Zn3Ni2Sc3 (P-62m, no. 189) was studied in r2SCAN, where its density equals 5.65 g/cm3, its formation energy ΔEcp relative to the most competing phases equals 45 meV atom⁻¹, its cohesive energy (E_coh) equals 3.64 eV per atom and its total DOS at the Fermi energy equals 0.64 per eV per atom.
Be2Ta (Fd-3m, no. 227) was studied in r2SCAN, where its volume per atom equals 11.5 Å³/atom.
Within r2SCAN+rVV10, IrSbSe4 (P21/c) is found to have a density of 7.40 g/cm3, a formation energy ΔEcp relative to the most competing phases of 124 meV atom⁻¹ and a cohesive energy (E_coh) of 3.77 eV per atom.
Al4Te2Se3 (C2/m) was studied in r2SCAN+rVV10, where its calculated band gap equals 0.00 eV.
the Lu6Te2S(13-1) surface (P21/c, no. 14) was studied in r2SCAN, where its γ_surf equals 0.98 J/m^2.
Sn2AgSe3 (Immm, no. 71) was studied in Eliashberg theory (on r2SCAN's linear response, with PBEsol's spin-orbit correction), where its ξ_clean (r²SCAN, incl. spin-orbit coupling correction, if any) equals 153 nm, its λ⟨ω²⟩ (r2SCAN, with any SOC correction) equals 92 meV² and its logarithmic average phonon frequency ω_log equals 9.6 meV.
Hf3Al4C6 (R-3m) was studied in r2SCAN, where its calculated band gap equals 0.00 eV.
Within r2SCAN+U, V6Fe4Mn3O24 (P-1, no. 2) is found to have a density of 3.80 g/cm3 and a formation energy ΔEcp relative to the most competing phases of -3 meV atom⁻¹.
CdZrN2 (P3m1) was studied in r2SCAN, where its aa component of the lattice thermal conductivity tensor at 300 K (BTE with r2SCAN force constants) equals 7.75 W m⁻¹ K⁻¹, its lattice thermal conductivity along the b axis at 300 K (BTE, r2SCAN) equals 7.75 W m⁻¹ K⁻¹, its phonon thermal conductivity along the c axis at 300 K from r2SCAN Boltzmann transport calculations equals 5.31 W m⁻¹ K⁻¹, its phonon mean free path at 50% cumulative lattice thermal conductivity at 300 K (BTE, r2SCAN) equals 15.6 nm, its lattice contribution to the thermal conductivity at 300 K (directional average, single isotope per element, r2SCAN + BTE) equals 7.05 W m⁻¹ K⁻¹ and its four-phonon scattering fraction for heat-carrying modes at 300 K from the Boltzmann transport equation with r2SCAN equals 10.8 %.
Within r2SCAN+rVV10, Al3Mn (I4/mmm, no. 139) is found to have a total magnetic moment per atom of 0.00 Bohr magnetons per atom.
the tetragonal Cr2B(211) surface (ISPIN = 1) was studied in r2SCAN, where its γ_surf equals 3.63 J/m^2.
Within AMSET (on r2SCAN's bands), Zr3HfO8 (P-1, no. 2) (wavelength: 193, thickness: 1000, diameter: 30, bias: 2, gap: HSE06, bands: semilocal) is found to have an electron mobility (μe) in the PD of 21.8 cm2/V·s and a photodiode hole mobility μh of 12.1 cm2/V·s.
LiNaS (P4/nmm, no. 129) was studied in r2SCAN, where its volume per atom equals 17.4 Å³/atom.
Within r2SCAN, the Nb2O3(100) surface (C2/c, no. 15) is found to have a work function Φ of 4.10 eV.
Within r2SCAN, the CaSrP2(11-21) surface (P-62m, no. 189) (remark: may be polar) is found to have a γ_surf of 0.90 J/m^2.
AgSrP (P63/mmc, no. 194) was studied in DD-RSH-CAM with spin-orbit coupling, where its calculated bandgap difference (lowest direct − fundamental, DD-RSH-CAM) equals 0.00 eV.
Within r2SCAN, InNi2Ti2 (P42/mnm, no. 136) is found to have a density of 7.40 g/cm3, a formation energy ΔEcp relative to the most competing phases of -68 meV atom⁻¹, a cohesive energy (E_coh) of 4.66 eV per atom and a total DOS at the Fermi energy of 0.63 per eV per atom.
Within r2SCAN+U, delafossite AgFeO2 (R-3m) is found to have a bulk modulus of 149 GPa.
monoclinic As2Se3 (P21/c) was studied in r2SCAN+rVV10, where its aa component of the lattice thermal conductivity tensor at 300 K (BTE with r2SCAN force constants) equals 1.75 W m⁻¹ K⁻¹, its lattice thermal conductivity along the b axis at 300 K (BTE, r2SCAN) equals 0.69 W m⁻¹ K⁻¹, its phonon thermal conductivity along the c axis at 300 K from r2SCAN Boltzmann transport calculations equals 3.19 W m⁻¹ K⁻¹, its phonon mean free path at 50% cumulative lattice thermal conductivity at 300 K (BTE, r2SCAN) equals 17.9 nm, its lattice contribution to the thermal conductivity at 300 K (directional average, single isotope per element, r2SCAN + BTE) equals 1.93 W m⁻¹ K⁻¹ and its four-phonon scattering fraction for heat-carrying modes at 300 K from the Boltzmann transport equation with r2SCAN equals 8.6 %. In the lab, As2Se3 (amorphous) shows a thermal conductivity of 0.24 W/(m K) and a thermal conductivity of 0.205 W/(m K).
B20 PtAl (P213) was studied in r2SCAN, where its bulk modulus equals 204 GPa.
Within r2SCAN, Y2RuGe2 (C2/m) is found to have a calculated band gap of 0.00 eV.
HfScGe4 (Amm2, no. 38) was studied in PBEsol, where its smallest principal value of the phonon-limited resistivity tensor at 300 K with spin-orbit coupling (SOC) equals 11.85 μΩ·cm, its ratio of the largest to the smallest principal resistivity with spin-orbit coupling (SOC) equals 2.77, its ρph(77 K) from Ziman's formula (SOC included) equals 2.42 μΩ·cm, its temperature coefficient of the phonon-limited resistivity at 300 K with spin-orbit coupling equals 0.368 % per K, its Drude momentum relaxation time at T = 300 K including spin–orbit interaction equals 14.8 fs and its unscreened plasma energy ħω_p (PBEsol, spin-orbit interaction included) equals 4.41 eV.
Y4N3 (R-3m, no. 166) was studied in vdW-DF-cx, where its density equals 5.56 g/cm3, its formation energy ΔEcp relative to the most competing phases equals 5 meV atom⁻¹ and its total DOS at the Fermi energy equals 0.20 per eV per atom.
alpha-FeBiO3 was studied in HSE06 (remark: with a line 73% as strong at 76 cm⁻¹), where its position of the strongest Raman peak above 50 cm⁻¹ (HSE06) equals 155 cm^-1.
ThAsSe (P4/nmm, no. 129) was studied in r2SCAN, where its density equals 8.74 g/cm3, its formation energy ΔEcp relative to the most competing phases equals 13 meV atom⁻¹, its cohesive energy (E_coh) equals 5.42 eV per atom and its total DOS at the Fermi energy equals 0.32 per eV per atom.
Within G₀W₀@r2SCAN (with r2SCAN's spin-orbit coupling added), AlLu3O6 (R-3, no. 148) is found to have a calculated minimum direct band gap (G0W0+SOC) of 6.76 eV and a calculated ΔEg (direct minus fundamental, SOC-corrected G0W0) of 0.11 eV.
Within Boltzmann equation in r2SCAN+rVV10, with Cd's mass set to 24.3, Cd2ZnTe3 (Cc) (temperature: 300, mass of: Cd, mass: 24.3) is found to have a relative coherence contribution to the lattice thermal conductivity at 300 K (BTE, r2SCAN, one element's mass changed) of 2.00 %, a r2SCAN BTE 4ph share of heat-carrying phonon scattering at T = 300 K with mass substitution on one element of 26.0 %, a phonon MFP at 50% κL accumulation at 300 K from the r2SCAN BTE with the atomic mass of one element modified of 213.3 nm, a lattice thermal conductivity along the a axis at 300 K from the Boltzmann transport equation in r2SCAN with the atomic mass of one element changed of 7.44 W m⁻¹ K⁻¹, a r2SCAN lattice thermal conductivity κ_lat in the b direction at 300 K from the Boltzmann transport equation with one element's mass altered of 7.06 W m⁻¹ K⁻¹ and a c-axis lattice thermal conductivity at 300 K from the Boltzmann transport equation in r2SCAN with the atomic mass of one element altered of 7.08 W m⁻¹ K⁻¹.
Within r2SCAN, Cu5Ag2 (I4/mmm) is found to have a formation energy per atom of 0.06 eV per atom.
InGeTe3 (P-31m, no. 162) was studied in HSE06+D3, where its a-axis lattice thermal conductivity at 300 K (BTE, HSE06) equals 2.00 W m⁻¹ K⁻¹, its lattice thermal conductivity along the b axis at 300 K from the Boltzmann transport equation with HSE06 equals 2.00 W m⁻¹ K⁻¹, its κL,c (300 K, BTE, HSE06) equals 0.90 W m⁻¹ K⁻¹, its four-phonon scattering rate normalized to the total rate for heat-carrying phonons at 300 K (BTE at the HSE06 level) equals 7.0 %, its largest principal value of the lattice thermal conductivity tensor at 300 K (HSE06, phonon BTE) equals 2.00 W m⁻¹ K⁻¹ and its phonon mean free path at 50% cumulative lattice thermal conductivity at 300 K (BTE, HSE06) equals 31.4 nm. Measurements on InGeTe3 (R-3) find a thermal conductivity of 1.083 W/(m K) (polycrystal, 300 K, less the electrons' part, total conductivity less the Wiedemann-Franz electronic part).
Within r2SCAN, Ba3SrMg4F16 (Cm) is found to have a total magnetic moment per atom of 0.00 Bohr magnetons per atom.
LaPN2 (C2/c, no. 15) was studied in r2SCAN, where its G-modulus equals 30 GPa and its Young modulus equals 80 GPa.
MgKBO3 (P213, no. 198) was studied in Boltzmann equation in r2SCAN, where its Wigner coherence term as a fraction of the total lattice thermal conductivity at 300 K (r2SCAN, Boltzmann transport) equals 15.78 %, its κL anisotropy (max/min) at 300 K from the r²SCAN phonon BTE equals 1.00, its minimum principal component of κph(300 K) from the BTE at the r²SCAN level equals 2.43 W m⁻¹ K⁻¹, its r2SCAN Boltzmann-equation mean phonon linewidth relative to frequency at 300 K equals 3.10 % and its Tr(κL)/3 at 300 K from DFT (r2SCAN) and the Boltzmann transport equation equals 2.43 W m⁻¹ K⁻¹.